Formula	Space group	Case	Theory	Remark	Result	expt.
AlIrU	P$\bar{6}$2m	-	HISS	-	density of states within about 0.2 eV of the Fermi level 0.423 states/eV per atom; spin polarisation near the Fermi level 9.14 %; largest spin moment on one atom 1.954 μB	ordered moment = 0.93 μB (for U, give or take 0.1, at a low temperature, by neutron diffraction, on a single crystal)
TiC	P-6m2	on the lattice of MoC	HSE03	-	density of states within about 0.2 eV of the Fermi level 0.138 states/eV per atom	-
Al$_3$Zn$_2$AuY$_3$	P$\bar{6}$2m	-	r2SCAN meta-GGA	-	density of states within about 0.2 eV of the Fermi level 0.425 states/eV per atom	-
Mn4Co2GaSi	P-4m2	+2.4% biaxial strain in the (001) plane, other dimensions held	r2SCAN meta-GGA	doubtful: the run may have ended in a false, metastable or unconverged electronic or spin state	density of states within about 0.2 eV of the Fermi level 0.789 states/eV per atom; spin polarisation near the Fermi level -45.09 %; largest spin moment on one atom 3.249 μB	-
RhTiCaP$_2$	I$\bar{4}$m2	lattice fixed to that of CaMnRhP$_2$	TM	-	density of states within about 0.2 eV of the Fermi level 0.870 states/eV per atom	-
Co$_3$Ge$_2$	R$\bar{3}$m	-	r2SCAN meta-GGA	-	density of states within about 0.2 eV of the Fermi level 0.656 states/eV per atom; spin polarisation near the Fermi level -56.68 %; largest spin moment on one atom 0.616 μB	-
MoWNbS$_6$	P3m1	+1.5% uniaxial strain parallel to [11$\bar{2}$0]	HSE06+D3(BJ)	-	density of states within about 0.2 eV of the Fermi level 0.222 states/eV per atom; energy relative to the unstrained cell 2.504 meV/atom; uniaxial stress, positive in tension 3.207 GPa	-
V$_5$Si	Cmmm	under 5 GPa pressure	r2SCAN meta-GGA	-	density of states within about 0.2 eV of the Fermi level 0.813 states/eV per atom	-
MoW$_4$Nb$_3$	P4/mmm	-3% uniaxial strain parallel to [110]	r2SCAN meta-GGA	-	density of states within about 0.2 eV of the Fermi level 0.449 states/eV per atom; energy relative to the unstrained cell 11.91 meV/atom; uniaxial stress, positive in tension -7.657 GPa	-
PtCo$_3$Fe	P2$_1$/m	ε$_{biax}$ = +1.5% in the (001) plane	GGA-PBEsol	-	density of states within about 0.2 eV of the Fermi level 0.945 states/eV per atom; spin polarisation near the Fermi level -58.33 %; largest spin moment on one atom 2.704 μB; energy relative to the unstrained cell 4.871 meV/atom; mean in-plane stress, positive in tension 4.331 GPa	-
1T-niobium(IV) telluride	-	-	r²SCAN+rVV10	-	density of states within about 0.2 eV of the Fermi level 0.632 states/eV per atom; mean Fermi velocity 4.531 10⁵ m/s	-
In$_3$CuAg$_4$	P3m1	ε$_{biax}$ = +1.6% in the (11$\bar{2}$0) plane	GGA-PBEsol	-	density of states within about 0.2 eV of the Fermi level 0.282 states/eV per atom; energy relative to the unstrained cell 3.513 meV/atom; mean in-plane stress, positive in tension 1.973 GPa	-
SrP6	Pm-3m	-	MS2	-	density of states within about 0.2 eV of the Fermi level 0.366 states/eV per atom	-
SnAgMn$_2$S$_4$	I$\bar{4}$	-	GGA-PBEsol	-	density of states within about 0.2 eV of the Fermi level 0.555 states/eV per atom; largest spin moment on one atom 3.737 μB	-
ZnAgZr$_6$	Pm$\bar{3}$	-	GGA-PBEsol	-	density of states within about 0.2 eV of the Fermi level 1.114 states/eV per atom	-
Nb2SSe3	P3m1	-	DFT-LDA	-	density of states within about 0.2 eV of the Fermi level 0.930 states/eV per atom	-
Co$_2$Y$_4$Mg$_3$	P2/m	+1.5% uniaxial strain parallel to [100]	HSE06 hybrid DFT	-	density of states within about 0.2 eV of the Fermi level 0.558 states/eV per atom	-
Al$_4$Ag$_2$CoTa	P4/mmm	-	MS-PBEl	-	density of states within about 0.2 eV of the Fermi level 0.351 states/eV per atom; spin polarisation near the Fermi level -25.73 %; largest spin moment on one atom 1.590 μB	-
Mo$_5$WN$_3$	P3m1	-	HSE12s	-	density of states within about 0.2 eV of the Fermi level 0.418 states/eV per atom	-
Ga2AlN2P	P3m1	at 15 GPa	HSE06 hybrid DFT	-	density of states within about 0.2 eV of the Fermi level 0.058 states/eV per atom	-
VTaSi$_2$As$_2$	P4mm	-	r²SCAN-L	-	density of states within about 0.2 eV of the Fermi level 0.262 states/eV per atom	-
Ru$_2$Ir$_3$Cr	Amm2	-0.5% uniaxial strain parallel to [010]	vdW-DF-cx	-	density of states within about 0.2 eV of the Fermi level 0.766 states/eV per atom	-
Sb6TeSe3	Pm	-	WC	-	density of states within about 0.2 eV of the Fermi level 0.447 states/eV per atom	-
strontium metaplumbate	Pm$\bar{3}$m	-	DFT-LDA	-	density of states within about 0.2 eV of the Fermi level 0.308 states/eV per atom	-